Simulation summary

Formula & Symmetry & System & Method & Remark & Result & experimental value \\
\hline
Sc2AlIn3N6 & P2/m, No. 10 & - & PBEsol & - & volume per atom 11.4 Å3/atom & - \\
Ni4AgCuSn2 & P4/mmm, No. 123 & - & PBEsol & - & electronic density of states near the Fermi level (within about 0.4 eV) 0.546 states/eV per atom & - \\
MgCdSe2 & R3m, No. 160 & - & HSE06@PBE & - & theoretical largest gap near EF 2.137 eV; theoretical electronic gap between occupied and empty levels 2.137 eV & - \\
Al5InP6 & Cm, No. 8 & - & r2SCAN & doubtful: it includes the strain energy of another functional's geometry & heat of formation -0.68 eV/atom & - \\
B1 NaF & - & - & HSE06@PBE & - & theoretical Eg 8.25 eV & band gap 12.0 eV (NaCl structure, approximate value) \\
sphalerite (ZnS) & - & (1 1 0) slab, t_film = 5.7 Å & RPBE & - & ionization energy 5.87 eV & ionisation energy 7.5 eV ((110) face, photoemission) \\
LuYO3 & P3m1, No. 156 & point defect Zr_Lu, +1% biaxial strain in the (0001) plane, 1/6 doping & PBEsol & - & energy of substitution 2.51 eV & - \\
Ta4N4Se3S & I4mm & - & PBEsol & - & incompressibility 204 GPa & - \\
HfTaC2 & R-3m, No. 166 & - & r²SCAN+rVV10 & - & electronic density of states near the Fermi level (within about 0.4 eV) 0.247 states/eV per atom & - \\
3C-SiC & F-43m & (110) surface, 7.7 Å film, hydrogen-capped & PBE & - & electron affinity χ 3.04 eV & - \\
Bi2Sb2SeTe5 & Pm, No. 6 & nanosheet, 2-layer & LDA & doubtful & electron affinity χ 4.56 eV & - \\
PtNiGeSi & P21/m, No. 11 & - & LDA & doubtful: it includes the strain energy of another functional's geometry & heat of formation -0.56 eV/atom & - \\